## Tb₃CuO₆ (space group P-1), gap: HSE06, wavelength: 207, period: 100, width: 30, height: 150
Meep, on r2SCAN+U with the gap of HSE06 results
polarization extinction ratio (PER) of the wire grid at 207 nm: 12.2 dB
transmittance of the wire-grid polariser at a wavelength of 207 nm: 48 %

## marcasite-type ruthenium diphosphide (space group Pnnm)
r²SCAN results
average volume per atom: 14.6 A^3/atom
experiment: volume 14.42 Å³/atom (diffraction)

## MgGa₂SiN₄ (space group I-42m)
PBEsol, with the gap widened to HSE06's results
ion-clamped dielectric constant (E_g increased to the HSE06 value): 4.6
static relative permittivity ε_r with the bandgap opened to match HSE06: 9.0

## ErCrTeO₆ (space group P-31c)
r2SCAN+U results
shear modulus μ: 86 GPa
E: 220 GPa

## ZrTiC (space group C2/m)
r²SCAN results
average volume per atom: 15.2 A^3/atom

## Mg₄TiN₄ (space group P-1)
r²SCAN results
B_0: 132 GPa

## Mn₂Fe₃Al₄ (space group P-3m1)
r²SCAN results
width of the spectral range with hyperbolic behavior: 0.00 eV
C*: 7
CIE L*: 71.5
a* (+ red, − green): 6
colour coordinate b*: -3
lowest plasma energy E_p over electric-field directions: 5.28 eV

## Th₂Ge (space group I4/mcm)
r²SCAN results
ρ: 10.62 g/cm³
ΔE vs. competing phases: -12 meV atom⁻¹
atomisation energy per atom: 5.89 eV/atom
N(E_F): 0.60 per eV per atom

## Sr₇Pb₃N₂ (space group Pmna), temperature: 300
Boltzmann equation in PET-MAD, on a structure that the potential relaxed and DFT didn't results
remark: without scattering by electrons; metallic, and in good metals electrons carry most of the heat; the lattice part leaves out scattering by electrons, so may be too high
κ_ph,b (300 K, MLIP + BTE): 0.90 W/(m K)
c-axis lattice thermal conductivity at 300 K from the Boltzmann transport equation with a machine-learned potential: 1.09 W/(m K)

## Zr5Si3B (space group P63/mcm), (0001) surface
r²SCAN results
γ_surf: 1.95 J/m2

## Na₃Cu₂FeO₆ (space group C2/m)
r2SCAN+U results
shear modulus μ: 58 GPa
E: 143 GPa

## BaZnGeSe₄ (space group Ama2), (110) surface plane
r²SCAN results
ionization potential: 5.99 eV

## RbGe3As3 (space group Pnma)
HSE results
theoretical band-gap energy: 1.48 eV

## Ca2AlTaO6 (space group P21/c), (11-1) surface
r²SCAN results
γ_surf: 1.48 J/m2

## SbAs₃Te₆ (space group P2₁/m)
perturbation theory (r2SCAN) results
ion-clamped dielectric constant passed to AMSET: 24.9

## magnesium tetraboride (MgB₄) (space group Pnma)
r2SCAN's bands fitted to HSE06's (with spin-orbit coupling) results
E_g used (HSE06+SOC): 0.69 eV